Within DFT-PBEsol, rhombohedral Ba2CoIn (space group R3m) is found to have an elastic constant C44 of 2.93 GPa. Within SevenNet-l3i5 (machine-learned potential), tetragonal BaMg2AgZn (space group I4mm) is found to have an elastic constant C44 of 17.06 GPa and a Poisson's ratio (Hill average) of 0.331. Within PET-OMat-S+D3(BJ) (machine-learned potential), hexagonal AsTeBr (space group P63mc) is found to have an elastic constant C44 of 12.40 GPa and a Poisson's ratio (Hill average) of 0.230. tetragonal BaCoRhGe2 (space group I-4m2) was studied in SevenNet-l3i5 (machine-learned potential), where its elastic constant C44 equals 30.86 GPa, its Poisson's ratio (Hill average) equals 0.299, its longitudinal speed of sound in a polycrystal equals 3.657 km/s, its transverse speed of sound in a polycrystal equals 1.959 km/s and its elastic Debye temperature equals 235.7 K. Within MACE-MPA-0 (machine-learned potential), rhombohedral Sc2In2GaN5 (space group R-3m) is found to have an elastic constant C44 of 78.63 GPa, a Poisson's ratio (Hill average) of 0.281, a longitudinal speed of sound in a polycrystal of 6.803 km/s, a transverse speed of sound in a polycrystal of 3.755 km/s and an elastic Debye temperature of 548.5 K. rhombohedral AgPt2Zn2Ga2 (space group R-3m) was studied in PET-MAD-S 1.6 (machine-learned potential), where its elastic constant C44 equals 23.26 GPa, its Poisson's ratio (Hill average) equals 0.355, its longitudinal speed of sound in a polycrystal equals 3.679 km/s, its transverse speed of sound in a polycrystal equals 1.745 km/s and its elastic Debye temperature equals 232.3 K. Within DFT-PBEsol, rhombohedral Pb7S5Se2 (space group R3m) is found to have an elastic constant C44 of 13.89 GPa. Within GFN1-xTB (tight binding), tetragonal Al4NP2As (space group P-4m2) is found to have an elastic constant C44 of 38.67 GPa, a Poisson's ratio (Hill average) of 0.308, a Vickers hardness (empirical estimate) of 4.871 GPa, a longitudinal speed of sound in a polycrystal of 6.415 km/s, a transverse speed of sound in a polycrystal of 3.378 km/s and an elastic Debye temperature of 421.4 K. rhombohedral Cd6S3Se2Te (space group R3m) was studied in PET-OMat-S (machine-learned potential), where its elastic constant C44 equals 12.90 GPa, its Poisson's ratio (Hill average) equals 0.349, its longitudinal speed of sound in a polycrystal equals 3.628 km/s, its transverse speed of sound in a polycrystal equals 1.748 km/s and its elastic Debye temperature equals 190.5 K. cubic HfZrMoIr (space group F-43m) was studied in DFT-PBEsol, where its elastic constant C44 equals 76.11 GPa, its Drude plasma energy (mean over directions) equals 5.451 eV, its resistivity times mean free path, ρλ (mean over directions) equals 8.608 10⁻¹⁶ Ω m², its Poisson's ratio (Hill average) equals 0.307, its longitudinal speed of sound in a polycrystal equals 4.868 km/s and its transverse speed of sound in a polycrystal equals 2.568 km/s. Within MACE-MPA-0 (machine-learned potential), tetragonal SrZn2GaSi (space group I4mm) is found to have an elastic constant C44 of 44.00 GPa, a Poisson's ratio (Hill average) of 0.230, a longitudinal speed of sound in a polycrystal of 4.411 km/s, a transverse speed of sound in a polycrystal of 2.614 km/s and an elastic Debye temperature of 316.9 K. Measurements on FeSi (P213) at ambient pressure find a Debye temperature of 680 K (single crystal, from elastic constants, from measured low-temperature elastic constants). Within DFT-r2SCAN, cubic FeSi (space group Pm-3m) (3 GPa) is found to have an elastic constant C44 of 119.5 GPa, a Poisson's ratio (Hill average) of 0.290, a longitudinal speed of sound in a polycrystal of 8.227 km/s, a transverse speed of sound in a polycrystal of 4.472 km/s and an elastic Debye temperature of 688.5 K.